Within isotropic Eliashberg theory in r2SCAN, ScZrN2 in R-3m is found to have a superconducting temperature by isotropic Eliashberg theory of 3.2 K. Sr3UO6 in P21/c was studied in r2SCAN meta-GGA, where its formation energy equals -3.35 eV per atom. Experiment gives Sr3UO6 (P21) a formation enthalpy of -3255.4 kJ/mol (298 K, from dissolution in 5.075 M HCl, solution calorimetry). CaSc4O6 in C2/m was studied in r2SCAN meta-GGA, where its volume equals 12.1 Å³ per atom. half-Heusler ZrCoAs was studied in r2SCAN meta-GGA, where its bulk modulus equals 163 GPa. Within r2SCAN meta-GGA, rocksalt MnN is found to have a bulk modulus of 204 GPa. In experiments on MnN (I4/mmm), the bulk modulus is 173 GPa (powder, X-ray diffraction in a diamond anvil cell). Within r2SCAN+rVV10, chalcopyrite LiGaTe2 is found to have a volume of 29.5 Å³ per atom. Within DFT (PBEsol), Hf3ZrO8 in P-42m is found to have a bulk modulus of 198 GPa. BiSiSe2 in R-3m was studied in r2SCAN+rVV10, from the Fermi surface, where its mean plasma frequency equals 4.92 eV. MgNiO2 in R-3m (temperature: 300, mass of: Mg, mass: 58.7) was studied in Boltzmann equation in the hybrid HSE06, with Mg's mass set to 58.7 (remark: without scattering by spins), where its mean lattice thermal conductivity at 300 K by the Boltzmann equation in HSE06, with one element's mass changed equals 24.42 W/(m K), its lattice thermal conductivity in its best direction at 300 K by the Boltzmann equation in HSE06, with one element's mass changed equals 24.96 W/(m K), its lattice thermal conductivity in its worst direction at 300 K by the Boltzmann equation in HSE06, with one element's mass changed equals 24.15 W/(m K), its ratio of the best direction's lattice thermal conductivity to the worst's at 300 K by the Boltzmann equation in HSE06, with one element's mass changed equals 1.03, its mean lattice thermal conductivity with one isotope of each element at 300 K by the Boltzmann equation in HSE06, with one element's mass changed equals 25.39 W/(m K) and its lattice thermal conductivity along a at 300 K by the Boltzmann equation in HSE06, with one element's mass changed equals 24.15 W/(m K). LaMg2TaN4 in P3121 was studied in r2SCAN meta-GGA, where its volume equals 14.7 Å³ per atom. Within r2SCAN meta-GGA, the (112) surface of Mg5Ga3 in I4/mcm is found to have a work function of 3.75 eV. Be4Si11H21 in P-1 (wavelength: 589) was studied in HSE06 with independent particles, at long wavelengths, where its long-wave refractive index by independent particles on HSE06's bands equals 1.93 and its long-wave birefringence by independent particles on HSE06's bands equals 0.390. Within r2SCAN+U, KCuO2 in C2/m is found to have a magnetic moment of 0.00 μB per atom. Within r2SCAN meta-GGA, AcRhC2 in P41 (temperature: 300) is found to have a lattice thermal conductivity along c at 300 K by the Boltzmann equation in r2SCAN of 8.73 W/(m K). Rb4CaP in P-3m1 was studied in r2SCAN meta-GGA, where its volume equals 66.0 Å³ per atom. Tl4Ge7S3 in P-3m1 was studied in r2SCAN+rVV10, where its magnetic moment equals 0.00 μB per atom. Within DFT (PBEsol), B9C2N9 in R3m is found to have a density of 3.52 g/cm³. LiLaCu2O4 in I4/mmm was studied in r2SCAN+U, where its density equals 5.83 g/cm³ and its energy above competing phases equals 128 meV/atom. Within r2SCAN meta-GGA, zircon ThGeO4(100) surface is found to have a surface energy of 0.86 J/m². Sc4TiP5 in P63/mmc was studied in r2SCAN meta-GGA (remark: the magnetic order is undecided), where its largest atomic moment equals 0.32 μB, its magnetisation equals 0.03 T, its size of the spin polarisation at Fermi level equals 5 % and its lead of parallel spins over the best other order equals -0.3 meV per magnetic atom. Li7NbO6 in R3 was studied in r2SCAN meta-GGA, where its calculated least direct gap equals 4.49 eV. CdAlSbTe in R3m (temperature: 300) was studied in Boltzmann equation in PET-MAD, on a structure that the potential relaxed and DFT didn't, where its mean lattice thermal conductivity at 300 K by the Boltzmann equation in a learned potential equals 8.05 W/(m K), its lattice thermal conductivity in its best direction at 300 K by the Boltzmann equation in a learned potential equals 8.79 W/(m K), its lattice thermal conductivity in its worst direction at 300 K by the Boltzmann equation in a learned potential equals 6.59 W/(m K), its ratio of the best direction's lattice thermal conductivity to the worst's at 300 K by the Boltzmann equation in a learned potential equals 1.33, its mean lattice thermal conductivity with one isotope of each element at 300 K by the Boltzmann equation in a learned potential equals 8.21 W/(m K) and its mean width of the phonons, as a share of their frequency, at 300 K by the Boltzmann equation in a learned potential equals 0.91 %. LiCuAsP3 in P-1 (temperature: 300) was studied in derived from AMSET without the carriers' screening of phonons (r2SCAN's bands fitted to HSE06's, with spin-orbit coupling), and from the phonons' Boltzmann equation (r2SCAN+rVV10), where its peak figure of merit with holes at 600 K for the lattice scaled from 300 K equals 0.38. Ti2SnC MAX phase in P63/mmc (spin-orbit: if heavy) was studied in the Boltzmann equation for a metal (r2SCAN, scaled by Ziman's formula, with PBEsol's spin-orbit correction), where its phonon-limited resistivity at 77 K by Ziman's formula in r2SCAN, with any correction for spin-orbit coupling equals 1.43 μΩ cm.